Computed values

Measurements on VN (Fm-3m) find a shear modulus of 142 GPa (NaCl type) and a Young's modulus of 357 GPa (NaCl type). Measurements on VN (Fm-3m) find a C11 of 533 GPa (film, line-focus acoustic microscopy) and a C12 of 135 GPa (film, line-focus acoustic microscopy). rock-salt VN (Fm-3m) was studied in LDA, where its N(E) within ~0.2 eV of EF equals 0.800 states/eV per atom, its mean magnitude of the group velocity on the Fermi surface equals 4.611 10⁵ m/s, its Hill shear modulus equals 181.6 GPa, its isotropic Young's modulus in the Voigt–Reuss–Hill (VRH) scheme equals 467.2 GPa, its stiffness matrix element C11 equals 748.5 GPa and its stiffness matrix element C12 equals 173.7 GPa. Si3GeO8 (Pmmm) (+0.5% uniaxial strain along [100]) was studied in PBEsol, where its harmonic mean of the directional hole effective masses equals 1.240 m_e, its strain energy equals 0.319 meV atom⁻¹ and its uniaxial stress (tension positive) equals 2.698 GPa. Ca₂TiSnO₆ (P4/mmm) (at 6 GPa) was studied in PBE, where its electron effective mass m* equals 0.63 m_e. ordered Hf₀.₄Zr₀.₆N (R3̄m) was studied in PBEsol, where its N(E) within ~0.2 eV of EF equals 0.337 states/eV per atom. Within Stillinger-Weber (force field), Cd2SSe (Pm) (-1% uniaxial strain along [100]) is found to have a volume of 26.1 A^3/atom. tetragonal perovskite SrZrO₃ was studied in HSE06, where its calculated Eg equals 5.16 eV. A sheet of In3AlGa2Se6 was studied in GLLB-SC, where its calculated Eg equals 2.98 eV. Ir₄Mn₃Al (Im3̄m) was studied in optB88-vdW, where its calculated Eg equals 0.00 eV. In2SeS (P-3m1) was studied in PBEsol+D3(BJ), where its electron effective mass m* equals 0.09 m_e. RuVO₄ (Cmmm) (+1% biaxial strain in the (001) plane) was studied in PBEsol, where its longest center-to-vertex distance in the V coordination polyhedron equals 1.902 Å and its strain perpendicular to the (001) plane equals -0.920 %. Within PBEsol, Ga8P3NAs4 (R3m) (+1.5% biaxial strain in the (0001) plane, other dimensions held) is found to have a mean distance to the closest neighbouring atom of 2.280 Å, a d_min(As–first shell) of 2.400 Å and a longest center-to-vertex distance in the As coordination polyhedron of 2.487 Å. RbAlO₂ (Fd3̄m) was studied in HSE06@PBE, where its calculated Eg equals 5.11 eV.